Calculated properties

## Ta2P in P-62m
PET-OMat-S (machine-learned potential) results
lowest zone-centre optic mode frequency (negative when imaginary): -65.40 cm⁻¹

## Ba2LaRuO6 in P-1, pressurized to 4 GPa
r2SCAN+D3(BJ)-ATM results
remark: not the ground state
max. atomic spin moment ms: 1.798 Bohr magnetons
expt.: Ba2LaRuO6 (P-1) at ambient pressure: ordered moment 1.96 μB (powder, for Ru, neutron diffraction)

## Cd2Cu in P4/mmm
DFT (PBEsol) results
remark: without LO-TO splitting
highest-frequency Γ mode without LO–TO splitting: 168 cm⁻¹

## stannite Cu2CdSiTe4 in I-42m, +1.5% (001) biaxial strain, out-of-plane dimension fixed
B3LYP+SOC results
computed Eg: 1.04 eV

## Ta2V2CN3 in Pm
PBEsol+DMFT results
computed Eg: 0.00 eV

## ordered Mg0.5Zn0.5O in C2/m, pressurized to 2.5 GPa
HSE06 hybrid DFT results
computed minimum vertical band gap: 4.359 eV
expt.: Mg0.5Zn0.5O (alloy, P63mc): band gap 4.5 eV (film)

## Ba2AgAuSb2 in Pc, -0.5% uniaxial strain along [100]
r2SCAN meta-GGA results
remark: without LO-TO splitting
highest-frequency Γ mode without LO–TO splitting: 158 cm⁻¹

## VNiSi in Imma
rev-vdW-DF2 results
E_form: -0.51 eV atom⁻¹

## RbHCl2 in I4/mcm
DFT (PBEsol) results
average electronic part of the relative permittivity: 2.558
orientationally averaged refractive index in the long-wavelength limit: 1.599
birefringence (ne − no): -0.122

## 8H-SiC in P63mc, +1.5% uniaxial strain along [0001]
DFT (PBEsol) results
remark: without LO-TO splitting
highest-frequency Γ mode without LO–TO splitting: 917 cm⁻¹
expt.: unstrained SiC (3C (zinc blende), F-43m): highest zone-centre phonon 797.5 cm⁻¹ (292 K, FTIR reflectance)

## sodium hydride (NaH) in P6_3/mmc
HSE06+BSE results
exciton binding energy (lowest direct state): 0.934 eV
n at 589 nm including e–h interaction: 2.115
expt.: NaH (B1, Fm-3m): refractive index 1.47 (at 589 nm)

## Ga2Al2N3As in P3m1, pressurized to 10 GPa
DFT-LDA results
V/N: 12.2 Å3/atom

## ordered Mg0.75Cd0.25S in P-4m2
HSE06 hybrid DFT results
V/N: 23.4 Å3/atom

## CsScSeTe in R3m
DFT (PBEsol) results
C13: 22.99 GPa
C33: 77.67 GPa
C44: 24.37 GPa
ν_VRH: 0.252
longitudinal sound velocity vl (polycrystalline): 3.592 km/s
transverse acoustic velocity vT in polycrystalline form: 2.069 km/s

## WPt2In in P4/mmm
DFT-LDA results
E_form: -0.27 eV atom⁻¹

## V3Nb in P4/mmm
DFT-LDA results
DOS within ~0.2 eV of EF: 1.704 states/eV per atom
mean carrier speed at the Fermi energy: 3.565 10⁵ m/s